First-principles data

According to revTPSS, Cs3As (cesium arsenide) (P6_3cm, No. 185) has an atomic volume of 48.1 A^3/atom. Experimentally, it has a volume of 46.77 Å³/atom (293 K, diffraction). According to RPBE, ilmenite-type magnesium titanate has an atomic volume of 10.8 A^3/atom. Measurements on it find a volume of 10.25 Å³/atom (diffraction).